Simulation summary

compound; symmetry; method; atomic volume [Å³ per atom]; experiment
Pt5Sr4; Cmce; r2SCAN; 25.0; -
B3Co3Mn2Mo; Pmma; r2SCAN; 9.8; -
N3VW; Pmc2_1; r2SCAN; 9.7; -
Na3Os5Pb2; P-3m1; r2SCAN; 21.8; -
monoclinic GaAlO3; C2/m; r2SCAN; 9.8; -
Ni4P2Sc; P4_2/mnm; r2SCAN; 12.0; -
CuMnO2; C2/c; r²SCAN+U; 11.6; CuMnO2 (C2/m): volume = 11.38 Å³/atom (diffraction)
cubic CaO3Ti; Pm-3m; r2SCAN; 11.4; CaO3Ti (Pnma): volume = 11.17 Å³/atom (diffraction)